DFT results

[HSE06] L12 Fe₃Ga in Pm-3m, cubic, +0.75% uniaxial strain along [111]: density of states within about 0.2 eV of the Fermi level = 0.372 states/eV per atom, spin polarisation near the Fermi level = -35.05 %, largest spin moment on one atom = 2.842 μB; vs observed: unstrained Fe3Ga (Fm-3m): ordered moment = 2.5 μB (for Fe)
[GGA-PBEsol] Sr₃MoS₆ in P2₁/c, monoclinic: formation energy = -1.32 eV per atom